HSE06 predicts that CMo₂N₂Nb₂ (Imm2, #44) has a mean atomic volume of 11.3 Å³/atom.
r2SCAN gives CuInO₆Sn₂ (R3, #146) (uniaxial strain ε = +1% along [112̄0]) (remark: doubtful: the average over energy may be far from the value at the Fermi level itself, and can even change the other way) a DOS within ~0.2 eV of EF of 0.708 states/eV per atom.
In the lab, NaTaO3 (Pnma) shows a volume of 11.74 Å³/atom (diffraction). MACE-MPA-0+D3(BJ) (machine-learned potential) predicts that defect pyrochlore sodium tantalate has a mean atomic volume of 14.2 Å³/atom.
HSE06+D3 gives CHF₃ (P6₃, #173) (pressure: 8 GPa) (remark: doubtful: two programs disagree under rVV10) a CBM effective mass of 3.30 m_0.
Experiment gives Mg2GeO4 (spinel, Fd-3m) an optical gap of 5.1 eV (film, spectroscopic ellipsometry). HSE06 gives Mg₂GeO₄ (magnesium orthogermanate) (Imma, #74) a calculated bandgap of 4.97 eV.
PBEsol gives Al₂As₃Ga₄P₃ (Pm, #6) (uniaxial strain ε = +2.4% along [100]) (remark: doubtful) a CBM effective mass of 0.19 m_0.
PBEsol predicts that Al₂B₂GaNP₄ (Imm2, #44) has a mean atomic volume of 14.6 Å³/atom.
mBEEF predicts that Cd5SSe3Te (I4mm) has a DOS within ~0.2 eV of EF of 0.088 states/eV per atom.
r2SCAN gives C₈Si₅Ti₃ (P3m1, #156) a CBM effective mass of 0.53 m_0.
r2SCAN+rVV10 predicts that Cl₆Mg₂Mn (C2/m, #12) (magnetic ordering: ferromagnetic) has a largest on-site spin moment of 4.521 μB.
r2SCAN-L predicts that Au₄Ca₂GaGe₃ (P4̄m2, #115) (uniaxial strain ε = +0.5% along [001]) has a DOS within ~0.2 eV of EF of 0.414 states/eV per atom.
N12 gives BeTiIrAl (F-43m) a single-crystal elastic constant C44 of 162.0 GPa, a Poisson's ratio νH in the Hill approximation of 0.271, a longitudinal acoustic velocity (polycrystalline average) of 6.053 km s⁻¹, a speed of sound (shear waves, polycrystal) of 3.392 km s⁻¹ and a Debye temperature ΘD from the average sound velocity of 477.0 K.
PBEsol predicts that CuNiSe₄Sn (Imma, #74) has an enthalpy of formation of -0.28 eV/atom.
HSE06 gives Ag₂As₂BaCa (P3̄m1, #164) (uniaxial strain ε = -1.5% along [112̄0]) an average lateral strain of 0.458 %.
PBEsol+DMFT gives Co₃Pt₈ (C2/m, #12) (cell parameters taken from Co₃Ni₈) a maximum PM-phase persistent d-shell moment of 0.510 μB, a max. instantaneous d moment of 1.461 μB and a quasiparticle mass renormalisation of 1.385.
N12-SX gives Bi₂CaS₄ (R3̄m, #166) a calculated bandgap of 2.03 eV.